Crystal & Space group & System & Theory & Remark & Result & measured \\
\hline
NbVN2 & No. 174 & +3% isotropic strain within the (0001) plane & r2SCAN & - & calculated E_gap 0.00 eV & - \\
Heusler MnPd2Sb & No. 225 & - & PBEsol & - & lattice constant a 6.367 angstrom; D_calc 10.03 g/cm3; mean NN distance 2.757 angstrom; minimum first-shell coordination distance d_min of Mn 2.757 angstrom; maximum distance from Mn to its first-shell neighbors 2.757 angstrom & a = 6.413 Å (diffraction) \\
Nb2Se2STe & - & atomically thin sheet & PBE & doubtful & work function Φ 5.23 eV & - \\
Mn2GaAlGe2 & No. 99 & -1.6% isotropic strain within the (110) plane & PBEsol & - & net spin moment 0.55 μB/atom & - \\